When ordered InSe0.5S0.5 (Pmn21) is calculated with r2SCAN+D3(BJ) (remark: doubtful: it includes the strain energy of another functional's geometry), the energy of formation is -0.70 eV/atom.
When the Y-Pt-Pd-Bi compound Y2PtPdBi2 (R3m) is calculated with RPBE, the energy of formation is -0.98 eV/atom.
When the strontium zirconium titanium oxide Sr2ZrTiO6 (Pmm2) is calculated with LAK (remark: doubtful: it includes the strain energy of another functional's geometry), the energy of formation is -3.53 eV/atom.
When the lead zinc selenide PbZnSe2 (P3m1) is calculated with r2SCAN (remark: doubtful: it includes the strain energy of another functional's geometry), the energy of formation is -0.60 eV/atom.
When GaAlB2N4 (P1) (P1 ordering, 54% unlike pairs) is calculated with PBEsol, the energy of formation is -0.93 eV/atom.
We ran LDA on Hf4Pb4C5Ge3 (P3m1) (remark: doubtful: it includes the strain energy of another functional's geometry) and found that its energy of formation is 0.68 eV/atom.
We ran PBE on ScGa2N3 (P3m1) (remark: doubtful: it includes the strain energy of another functional's geometry) and found that its energy of formation is -0.78 eV/atom.
We ran PBEsol on MgSiO3 (R3c) and found that its energy of formation is -2.72 eV/atom. Experiment gives MgSiO3 (I) a formation enthalpy of -1548.9 kJ/mol (298.15 K, HF solution calorimetry).
When Ca4As2S (P3m1) is calculated with PBE (remark: doubtful: it includes the strain energy of another functional's geometry), the energy of formation is -1.04 eV/atom.
We ran rSCAN on ordered Si0.5Ge0.5O2 (P63mc) (remark: doubtful: it includes the strain energy of another functional's geometry) and found that its energy of formation is -2.32 eV/atom.
We ran r2SCAN on InGaPSb (P3m1) (remark: doubtful: it includes the strain energy of another functional's geometry) and found that its energy of formation is -0.23 eV/atom.
We ran PBEsol on SnGePb4 (P3m1) and found that its energy of formation is 0.28 eV/atom.
We ran PBEsol on Pb6Ge5Sn (P3m1) and found that its energy of formation is 0.20 eV/atom.
We ran PBE on the zinc gallium sulfide ZnGa2S4 (Ama2) and found that its energy of formation is -0.72 eV/atom.
We ran SevenNet-0 (machine-learned potential) on the Ru-Rh-Pt compound Ru2RhPt (P3m1) and found that its energy of formation is 0.06 eV/atom.
We ran RPBE on Li8Se3O (Pm-3m) and found that its energy of formation is -1.24 eV/atom.
We ran PBE+rVV10L on ordered Sn0.4Ge0.6S (C2/m) (remark: doubtful: it includes the strain energy of another functional's geometry) and found that its energy of formation is -0.37 eV/atom.
We ran PBE on Mg5SnO6 (C2/m) and found that its energy of formation is -2.28 eV/atom.
We ran PBEsol on the calcium zinc fluoride CaZnF4 (Cmmm) and found that its energy of formation is -3.06 eV/atom.
We ran PBE on In4CdAs4S (R3m) and found that its energy of formation is -0.31 eV/atom.
We ran PBE+D3(BJ) on BiGaSe2Te (R3m) and found that its energy of formation is -0.31 eV/atom.
When the Cu-Pt-Ni compound Cu6PtNi (P4/mmm) is calculated with vdW-DF-cx, the energy of formation is -0.05 eV/atom.
We ran r2SCAN+rVV10 on the cadmium tin oxide CdSnO3 (R32) (remark: doubtful: it includes the strain energy of another functional's geometry) and found that its energy of formation is -1.72 eV/atom.
When the chromium iron oxide CrFeO3 (R3c) is calculated with PBE, the energy of formation is -1.63 eV/atom.
We ran rSCAN on Pb3Zr2SnO9 (P4mm) (remark: doubtful: it includes the strain energy of another functional's geometry) and found that its energy of formation is -2.38 eV/atom.
We ran SevenNet-0 (machine-learned potential) on the cobalt nickel silicide CoNi3Si2 (Pmc21) and found that its energy of formation is -0.55 eV/atom.
We ran PBE on the lanthanum lutetium oxide La3LuO6 (Pm) and found that its energy of formation is -3.46 eV/atom.
When Cs2LiBiCl6 (P4/mmm) is calculated with PBEsol, the energy of formation is -1.59 eV/atom.
We ran PET-OMat-S (machine-learned potential) on the Ti-Ta-Ni-Al compound Ti2TaNi2Al11 (P4mm) and found that its energy of formation is -0.33 eV/atom.
We ran r2SCAN on LaSi2 (I4/mmm) and found that its energy of formation is -0.28 eV/atom. Experimentally, LaSi2 (I41/amd) has a formation enthalpy of -44.4 kcal/mol (298 K).
We ran PET-OMAD-S (machine-learned potential) on the zirconium sulfide ZrS2 (Pa-3) and found that its energy of formation is -1.35 eV/atom. Measurements on ZrS2 (P-3m1) find a formation enthalpy of -573 kJ/mol (powder, assessed value from the OECD NEA thermochemical review).
We ran PBE on the zinc iron oxide ZnFeO2 (P4/mmm) and found that its energy of formation is -0.86 eV/atom.